Computed values

## CaMgTe2 (P3m1), +3.6% biaxial strain in the (0001) plane
PBEsol results
static dielectric constant: 8.0

## ordered ZnS0.25Se0.75 (R3m)
Stillinger-Weber (force field) results
lowest optical phonon frequency at Γ (imaginary shown as negative): 57.14 cm-1

## Co5Pd2 (C2/m), +1.5% biaxial strain in the (100) plane
EAM (force field) results
average volume per atom: 12.5 Å^3/atom

## Sc3AlN4 (P21/m)
rev-vdW-DF2 results
remark: doubtful: it includes the strain energy of another functional's geometry
enthalpy of formation: -1.91 eV per atom

## Hf2SnSiO8 (I-4m2)
PBEsol results
lowest optical phonon frequency at Γ (imaginary shown as negative): 48.01 cm-1
average electronic part of the relative permittivity: 4.344
static refractive index n(0) averaged over directions: 2.084
birefringence (ne − no): 0.131

## ordered Si0.625Ge0.375 (P-43m), -1.5% uniaxial strain along [110]
PBEsol results
remark: without LO-TO splitting
maximum zone-center phonon frequency (no LO-TO splitting): 473 cm-1

## MgZn3O4 (P1), Cm order with 42% unlike pairs
PBE results
average volume per atom: 12.3 Å^3/atom

## cadmoselite (cadmium selenide)
LDA results
average volume per atom: 27.8 Å^3/atom
measured: volume 28.05 Å³/atom (diffraction)

## CoNiB2 (Pmn2_1)
PET-OMat-S (machine-learned potential) results
average volume per atom: 7.9 Å^3/atom

## ordered Sn0.5Si0.125Ge0.375 (P3m1), +1.5% biaxial strain in the (0001) plane
HSEsol results
remark: doubtful: the step to a band edge, which was taken from another method's bands, may not hold here
calculated electronic band gap: 0.00 eV

## ordered Sn0.5Ge0.5O2, sheet, +0.8% uniaxial strain along a shortest lattice vector
PBEsol results
IP: 8.43 eV

## ZnCdSeTe (P3m1)
PBEsol results
average volume per atom: 28.1 Å^3/atom